First-principles data

CrCo5 [C2/m], (100) surface, 3.7 Å film / MEAM (force field) / specific surface energy: 2.17 J/m²
Li₂MnTeO₆ [No. 5], (100) face, 7.1 Å thick / PBEsol / magnetic moment: 0.30 μB/atom
paratellurite (TeO₂) / HSE06 / calculated max. energy gap near EF: 4.164 eV / calculated energy of the lowest unoccupied state relative to the highest occupied state: 4.164 eV; vs experiment: optical gap 3.69 eV (from a Tauc plot for an indirect gap, at room temperature, by diffuse reflectance, on a powder)
ZrAuCuNi3 [R3m] / SevenNet-0 (machine-learned potential) / VRH shear modulus G: 51.58 GPa / Young's modulus (Voigt–Reuss–Hill average): 140.4 GPa / maximum zone-centre phonon frequency ω_max of the modelled cell: 317.4 1/cm / excess enthalpy over a mechanical mixture of F4̄3m ZrAuCu₄ and F4̄3m ZrAuNi₄: -13.71 meV/atom / Poisson's ratio from the Hill-averaged bulk and shear moduli: 0.361 / speed of sound (longitudinal, polycrystalline): 4.697 km/s
CoSe [No. 166] / r2SCAN+rVV10 / calculated bandgap: 0.00 eV
S [P3221] / r2SCAN+D3(BJ) / elastic stiffness coefficient c44: 8.74 GPa / Poisson's ratio from the Hill-averaged bulk and shear moduli: 0.280 / speed of sound (longitudinal, polycrystalline): 3.611 km/s / shear sound speed (polycrystalline): 1.997 km/s / Debye temperature (elastic): 226.6 K; vs experiment: S (Fddd): Debye temperature 174 K (calorimetric, from T-cubed law below 20 K); S (amorphous, glassy): Poisson's ratio 0.379 (273 K)
SrCaAg [No. 107], (100) face, 3.8 Å thick / r2SCAN / specific surface energy: 0.63 J/m²
ordered Sn₀.₅Si₁.₅GeC [No. 6] / r2SCAN / crystal density: 4.907 g/cm3 / mean nearest-neighbor separation: 2.059 Å / unit-cell parameter a: 5.421 Å / unit-cell parameter b: 2.694 Å / length of lattice vector c: 8.632 Å / conventional unit-cell parameter β: 92.27 deg
W2S3Te [C2/m] / HSE12s / calculated bandgap: 1.06 eV
Zr₄VCN₄ [No. 107], (110) face, 9.0 Å thick / r2SCAN+rVV10 (remark: doubtful: it includes the strain energy of another functional's geometry) / specific surface energy: 1.76 J/m²
Pb₂OF₂ [No. 137], (100) face, 16.3 Å thick / PBEsol / E_vac − E_VBM: 6.39 eV
Al₂SiO₅ [No. 58], substitutional Cd impurity at the Al site (Cd_Al) (5-fold site), site fraction 1/8 / PBEsol / net spin magnetic moment per cell: 1 Bohr magnetons / highest spin moment of any atom: 0.163 Bohr magnetons
Ca₂Ag₃Ga₄Al [No. 115], neutral antisite Al on the Ca sublattice (Al_Ca), 30-atom supercell / HSE06 / near-Fermi-level density of states (DOS, window half-width ≈ 0.4 eV): 0.339 states/eV per atom
ordered Sc₀.₂₅In₀.₅Al₀.₂₅N [No. 6] / rSCAN / average electron effective mass: 0.24 mₑ
BeZnTe₂ [No. 156], (112̄0) face, 10.3 Å thick / HSE06 / E_vac − E_VBM: 5.75 eV
NbCuTe₂ [No. 11], (010) face, 5.7 Å thick / HSE06 / CBM depth below vacuum: 4.18 eV
Ga₅AlN₃Sb₃ [No. 8], neutral O interstitial (Oᵢ), 36-atom supercell / AM05 / calculated energy of the lowest unoccupied state relative to the highest occupied state: 0.000 eV
ScAuSi [No. 187], (112̄0) face, 4.2 Å thick / r2SCAN+rVV10 / near-Fermi-level density of states (DOS, window half-width ≈ 0.2 eV): 0.732 states/eV per atom
NiTaO4 [I41md], (110) surface, 11.6 Å film / r2SCAN+rVV10 / highest spin moment of any atom: 1.054 Bohr magnetons
SrIrGe₃ [No. 107], (100) face, 6.7 Å thick / r2SCAN / workfunction: 3.88 eV
ordered Ba₀.₅Sr₀.₂₅Ca₀.₂₅ [No. 99], (110) face, 6.8 Å thick / PBEsol / specific surface energy: 0.39 J/m²
BiAsS₃ [No. 62], (010) face, 3.8 Å thick / HISS / calculated minimum direct band gap: 3.282 eV
PbSnSSe [No. 8], neutral antisite S on the Sn sublattice (S_Sn) (site 1 of 2), supercell size: 36 atoms, reference: pure elements / PET-OMAD-S (machine-learned potential) / formation energy: 1.74 eV
Ta₂NbMoCo₁₂ [No. 5] / r2SCAN / near-Fermi-level density of states (DOS, window half-width ≈ 0.4 eV): 0.844 states/eV per atom